| Compound | Space group | Case | Functional | Remark | Result | observed |
|---|---|---|---|---|---|---|
| rhombohedral Ba₂CaCo₂O₆ | R3̄m | - | r2SCAN+U | - | average volume per atom 16.7 Å3/atom | - |
| trigonal Nb₃SeI₃Br₄ | P3m1 | - | r2SCAN+rVV10 | without LO-TO splitting | highest optical phonon frequency at Γ 323 cm⁻¹ | - |
| 3R-InSe | - | - | r2SCAN+rVV10 and r2SCAN | - | C11 71.6 GPa; C12 23.8 GPa; C13 12.8 GPa; C33 32.4 GPa; C44 10.1 GPa; C14 3.0 GPa | C33 = 36 GPa |
| tetragonal LaBiOSe₂ | P4/nmm | conduction electrons | r2SCAN + SOC | The undoped crystal's own electrons and holes change the coefficient by 10 μV/K or more up to 10¹⁹ per cm³ at 600 K and up to 10¹⁹ at 900 K, and the second set's often at heavier doping and lower temperature too. Those values hang on the gap, and on giving electrons and holes the same relaxation time. r2SCAN usually makes a gap too narrow. HSE06 gives these bands a gap of 0.44 eV | thermopower at 900 K for a doping level of 1e+18 cm⁻³ -130 μV/K; thermopower at 900 K for a doping level of 1e+19 cm⁻³ -177 μV/K; thermopower at 900 K for a doping level of 1e+20 cm⁻³ -158 μV/K; thermopower at 900 K for a doping level of 1e+21 cm⁻³ -69 μV/K | - |
| monoclinic Tl₂C₂O₄ | P2₁/c | - | r²SCAN | - | C–O nearest-neighbor distance 1.26 angstrom; Tl–O nearest-neighbor distance 2.67 angstrom | - |
| Tb3SiBr3 | I4132 | - | r²SCAN | - | Tc (μ* = 0.10, no 4f moments) 0.00 K; Tc (μ* = 0.16, no 4f moments) 0.00 K | - |
| BiMg2FeO6 | R3 | - | r2SCAN+U and HSE06 | - | highest longitudinal piezoelectric constant e 0.37 C/m2; maximum longitudinal piezoelectric coefficient d33* 2.6 pC/N; max. shear d coefficient 5.6 pC/N; absolute value of the hydrostatic piezoelectric charge coefficient 1.1 pC/N; maximum longitudinal piezoelectric voltage coefficient 20.1 mV m/N; largest squared electromechanical coupling coefficient for thickness vibration 0.4 % | - |
| monoclinic C₉H₁₅GdO₁₂ | Cc | C 1s core level | HSE06 | - | binding energy relative to the valence band maximum 283.21 eV | - |